Computed values

zinc-blende InP (F-43m) / GGA-PBE / conduction-band effective mass 0.04 m_0; vs experimental value: electron mass = 0.078 m_e (298 K)
defect chalcopyrite CdGa2S4 (I-4) / TASK / conduction-band effective mass 0.29 m_0; vs experimental value: electron mass = 0.21 m_e (single crystal, along c, 10 K, analysis of measured exciton spectra)
tetragonal AlB₂N₂P (I-4m2) / GGA-PBEsol / conduction-band effective mass 0.33 m_0
tetragonal AlBN₂ (P-4m2) / DFT-LDA / conduction-band effective mass 0.42 m_0
tetragonal ordered In₀.₂₅Al₀.₇₅P (P-4m2), on the lattice of InGa3P4 / DFT-LDA / conduction-band effective mass 0.32 m_0
galena (PbS) (Fm-3m) / GGA-PBE / conduction-band effective mass 0.13 m_0; vs experimental value: electron mass = 0.1 m_e
rhombohedral Li₈PtO₆ (R-3) / GLLB-SC / conduction-band effective mass 2.86 m_0
InGaBP3 (Imm2) / r²SCAN / conduction-band effective mass 0.34 m_0